ScAg5As (P4/mmm) by DFT-HSE06 → density of states N(E) averaged over approximately EF ± 0.2 eV 0.358 states/eV per atom, arithmetic mean of the Voigt and Reuss shear moduli 19.76 GPa, VRH-averaged elastic modulus E 54.65 GPa, single-crystal elastic constant C11 105.4 GPa, single-crystal elastic constant C12 54.32 GPa, single-crystal elastic constant C13 70.84 GPa
SrReF6 (R-3m) by DFT-HSE06 → mean atomic volume 14 Å³/atom
Hf2PtNiSi2 (R3m) by PET-OMat-S (machine-learned potential) → mean atomic volume 17 Å³/atom
VMo3B4 (P-1) by DFT-r2SCAN → density of states N(E) averaged over approximately EF ± 0.4 eV 0.480 states/eV per atom, ΔE relative to the Pm configuration 5.863 meV/atom
TiCo6Al6 (Immm), +1% biaxial strain in the (001) plane by DFT-PBEsol → total magnetic moment per atom 0.2 μB/atom
ordered CdS0.6Se0.4 (Cm) by DFT-r2SCAN → length of lattice vector a 14.03 Å, unit-cell parameter b 4.233 Å, c lattice constant 10.37 Å, theoretical density 5.061 g cm⁻³, avg. NN distance rNN 2.569 Å, conventional unit-cell parameter β 119.6 °
C9H11ClN2O (P-1), at 1.5 GPa by rVV10 → mean atomic volume 9 Å³/atom; vs lab value: C9H11ClN2O (P-1) at ambient pressure: volume 10.41 Å³/atom (293 K, diffraction)
ordered W0.5Mo0.5O3 (R3m), -1.5% biaxial strain in the (0001) plane by MS2 → average electron effective mass 0.78 m0